DFT results

sodium bismuth sulfide (space group I4_1/amd)
functional: DSH
calculated energy band gap: 1.0 eV
experimental value: NaBiS2 (alloy, Fm-3m): band gap 1.4 eV (nanostructure, optical absorption)

BaHOBr (space group P3m1)
functional: MACE-MPA-0 (machine-learned potential)
volume: 23 Å3/atom

Ta2W (space group I4/mmm)
functional: SCAN
DOS near EF (about ±0.2 eV): 0.938 states/eV per atom
mean carrier speed at the Fermi energy: 5.183 10⁵ m/s

Mo3Co (space group Pm-3n)
functional: PBEsol+SOC
magnetic moment per atom: 0.3 μB/atom

ordered Ba0.5Ca0.5IrGe3 (space group Amm2), at p = 6 GPa
functional: PBEsol
volume: 19 Å3/atom

CrAu5 (space group C2/m)
functional: HSE06
remark: not the ground state
magnetic moment per atom: 0.8 μB/atom

SnMoTe4 (space group Pmmn)
functional: rVV10
volume: 31 Å3/atom

AsSeCl (space group P3m1), at p = 2 GPa
functional: LDA
remark: without LO-TO splitting
highest Γ-point phonon frequency: 287 cm-1

La2Fe2Al2C (space group C2/m), +0.8% biaxial strain in the (001) plane
functional: PBEsol
DOS near EF (about ±0.2 eV): 0.750 states/eV per atom
total energy per atom referenced to zero strain: 1.101 meV/atom
mean in-plane stress (negative in compression): 1.212 GPa

ordered Cd0.25Zn0.75Se0.25Te0.25S0.5 (space group Pmm2)
functional: PET-OMat-S (machine-learned potential)
lowest zone-center optical phonon frequency (negative if imaginary): 47.47 cm-1

LaAlO3 (space group Imma)
functional: PBEsol
max. Γ phonon freq. (computed cell): 751.8 cm-1

Ba3Au2Hg2As4 (space group P-3m1)
functional: MACE-MPA-0 (machine-learned potential)
incompressibility: 48 GPa

1T-tin disulfide
functional: rVV10
volume: 24 Å3/atom

Ca2SCl2 (space group R-3m)
functional: r2SCAN+D3(BJ)
remark: doubtful
κL along the c axis at 300 K: 1.476 W/mK

LaPtSn (space group P-6m2), biaxial ε∥ = -3.6%, (11-20) plane
functional: r2SCAN
cell length a: 4.618 angstrom
cell parameter along the c axis: 3.800 angstrom
ρ_calc: 10.34 g/cm3
mean nearest-neighbour distance: 2.830 angstrom
shortest Pt nearest-neighbour distance: 2.699 angstrom
largest Pt–ligand distance in the first coordination shell: 2.729 angstrom

HfGaAl2 (space group Fmmm)
functional: vdW-DF2
DOS near EF (about ±0.4 eV): 0.311 states/eV per atom

AuZn4 (space group I4/mmm)
functional: HSE06
remark: doubtful: this method may have relaxed the cell to another structure than the given one
DOS near EF (about ±0.2 eV): 0.219 states/eV per atom

Ti3Si (space group I4/mmm), at the lattice parameters of Ti3Ge
functional: BEEF-vdW
lowest zone-center optical phonon frequency (negative if imaginary): 171.1 cm-1

In3AlP4 (space group R3m), on the lattice of In3AlAs4
functional: HSE06
calculated Eg^dir: 1.186 eV
experimental value: In3AlP4 (alloy, P63mc): band gap 2.05 eV (nanostructure, 300 K, cathodoluminescence)

Ru3NiSi2 (space group P-4m2)
functional: r2SCAN
volume: 14 Å3/atom

SnSbO2I (space group I4mm)
functional: SevenNet-0 (machine-learned potential)
elastic constant C11: 85.80 GPa
elastic constant C12: 43.20 GPa
elastic constant C13: 20.93 GPa
elastic constant C33: 39.79 GPa
elastic constant C44: -1.50 GPa

dititanium carbide (space group P4_2/mnm), at the lattice parameters of Zr2C
functional: r2SCAN
DOS near EF (about ±0.2 eV): 0.848 states/eV per atom
direction-averaged ωp: 3.207 eV
bare in-plane plasma frequency ωp,ab: 2.872 eV
c-axis Drude plasma frequency: 3.790 eV
ρ0λ averaged over transport directions: 13.73 10⁻¹⁶ Ω m²
in-plane ρλ product: 17.02 10⁻¹⁶ Ω m²

TiIrCo2 (space group P4/mmm), at the lattice parameters of TiIrPt2
functional: LDA
magnetic moment per atom: 0.6 μB/atom

HfMoTi2Si4 (space group Pm)
functional: PBEsol
DOS near EF (about ±0.2 eV): 0.545 states/eV per atom
G_VRH: 98.24 GPa
VRH-averaged elastic modulus E: 247.3 GPa
Hill-averaged Poisson ratio: 0.259
polycrystalline P-wave velocity: 6.690 km s⁻¹
shear sound speed (polycrystalline): 3.816 km s⁻¹

PbSiTeO6 (space group P312)
functional: r2SCAN
static k value: 17

Ni3In (space group P63/mmc)
functional: WC
DOS near EF (about ±0.2 eV): 1.145 states/eV per atom
spin polarization ratio near the Fermi energy: -35.42 %
largest on-site spin moment: 0.166 Bohr magnetons

Mg3Zn3S2Se4 (space group Cm), +1% axial strain in the [010] direction
functional: PBEsol
volume: 23 Å3/atom

Y2CuTe (space group R3m)
functional: PET-OMat-S (machine-learned potential)
G_VRH: 24.62 GPa
VRH-averaged elastic modulus E: 64.77 GPa
elastic constant C11: 79.45 GPa
elastic constant C12: 41.89 GPa
elastic constant C13: 47.83 GPa
elastic constant C33: 95.20 GPa

Ru3As7P5 (space group P1)
functional: PBEsol
incompressibility: 135 GPa

ZnPbHg2SeTe3 (space group Pmm2)
functional: PBEsol
E_f: -0.2 eV per atom

CuCdAlS3 (space group Cm), +2% biaxial strain in the (001) plane, other dimensions held
functional: PBEsol+U
calculated Eg^dir: 1.152 eV

In4GeBi2S (space group I-42m)
functional: HSE06
E_f: -0.1 eV per atom